crystal	symmetry	method	bulk elastic modulus [GPa]	experiment
TiWC2	P63/mmc	DFT (r2SCAN)	331	-
CaC2 (calcium carbide)	P-1	DFT (r2SCAN)	75	CaC2 (CaC2-I, tetragonal, I4/mmm): bulk modulus 62 GPa (powder, in situ high-pressure XRD)
TiC6	R-3m	DFT (r2SCAN)	234	-
K2Ba2Fe3Ru5As4P4	Cmm2	DFT-PBEsol	62	-
CsClO4	P4/n	DFT (r2SCAN)	17	CsClO4 (Pnma): bulk modulus 15 GPa
Sc3Fe2Ge3	Cmcm	DFT (r2SCAN)	102	-
Ti3Si	P42/n	DFT (r2SCAN)	133	-
Zr3Os4Zn	Im-3m	DFT (r2SCAN)	218	-
RuSb	Pnma	DFT (r2SCAN)	158	-
SnPo	Fm-3m	r²SCAN+rVV10	46	-
WMn4SiB2	I4/mcm	DFT (r2SCAN)	156	-
Cr2Si5O12	P-1	r²SCAN+U	45	-
CaMgO2 (calcium magnesium oxide)	Pmmn	DFT (r2SCAN)	136	-
LiSc2TaO6	Pmn21	DFT (r2SCAN)	158	-
Sm2CuO4	Cmce	r²SCAN+U	124	-
Cr2Nb13O15	C2/m	DFT (r2SCAN)	249	-